Calculated properties

v2-sregTM run on orthorhombic Pd4Pt3Fe4Mn [Pmmm] (remark: not the ground state) finished: net spin moment = 1.54 Bohr magnetons per atom
PBEsol run on tetragonal OsCs3O4 [I4/mmm] finished: net spin moment = 0.12 Bohr magnetons per atom
LDA run on cubic PuSb [Fm-3m], +1.5% isotropic strain within the (001) plane finished: net spin moment = 2.50 Bohr magnetons per atom; vs measured: unstrained PuSb (Fm-3m): saturation moment per atom = 0.34 μB (single crystal, 5 K, SQUID magnetization)
HSE06 run on orthorhombic Ir3MnNb2 [Cmmm], parallel spin configuration finished: net spin moment = 0.33 Bohr magnetons per atom
HSE06 run on rhombohedral Co4Ir3 [R3m], ε_[1-100] = -2%, uniaxial finished: net spin moment = 1.16 Bohr magnetons per atom
rVV10 run on rhombohedral NiFe3Zr2 [R-3m] (remark: not the ground state) finished: net spin moment = 0.49 Bohr magnetons per atom
MGGAC run on rhombohedral HfGaCr3Se8 [R3m], parallel spin configuration finished: net spin moment = 0.69 Bohr magnetons per atom
rev-vdW-DF2 run on trigonal ReCl6 [P-31m], +1% isotropic strain within the (0001) plane finished: net spin moment = 0.14 Bohr magnetons per atom
PBEsol run on MnRu2Ga [R-3m], -1.5% biaxial strain in the (10-10) plane finished: net spin moment = 0.00 Bohr magnetons per atom
AM05 run on cubic Mg6Cr [Fm-3m] (remark: not the ground state) finished: net spin moment = 0.51 Bohr magnetons per atom
HSE06 run on Ba2RuFeO6 [Fm-3m], -1.5% uniaxial strain along [111] finished: net spin moment = 0.80 Bohr magnetons per atom
PBEsol run on monoclinic V3BaO8 [C2/m], (001)-plane biaxial strain: +2%, cell clamped out of plane finished: net spin moment = 0.08 Bohr magnetons per atom
r2SCAN+D3(BJ) run on trigonal VNbBr6 [P-31m] finished: net spin moment = 0.25 Bohr magnetons per atom
AK13 run on RaMnTeO6 [P312], at 6 GPa finished: net spin moment = 0.33 Bohr magnetons per atom
HSE06 run on monoclinic Pt6Rh2CoSc3 [C2/m], -2.4% isotropic strain within the (001) plane finished: net spin moment = 0.27 Bohr magnetons per atom
MGGAC run on Fe4STe3 [P4mm], +4.5% biaxial strain in the (001) plane, other dimensions held finished: net spin moment = 1.44 Bohr magnetons per atom
MS-B86bl run on trigonal ScCuRbF6 [P312], in the unit cell of RbCuAlF6 finished: net spin moment = 0.11 Bohr magnetons per atom
LAK run on tetragonal In5MnYb [P4/mmm] (remark: 4f moments left out) finished: net spin moment = 0.53 Bohr magnetons per atom
optB88-vdW run on rhombohedral Cr2Hf3C2N3 [R3m] finished: net spin moment = 0.35 Bohr magnetons per atom
r²SCAN run on triclinic C12H36Cl12O6S6Tc3 [P-1] finished: net spin moment = 0.12 Bohr magnetons per atom
rVV10 run on monoclinic PtCoBr6 [C2/m], AFM, alternating (001) planes finished: net spin moment = 0.00 Bohr magnetons per atom
LDA run on Fe2Co3PtNi2 [Cmmm] finished: net spin moment = 1.41 Bohr magnetons per atom
optB86b-vdW run on Ba2MnO3 [P-3m1], at 8 GPa finished: net spin moment = 0.83 Bohr magnetons per atom
optB88-vdW+SOC run on MnCo2Al [Fm-3m] finished: net spin moment = 1.00 Bohr magnetons per atom; vs measured: saturation moment per atom = 1.018 μB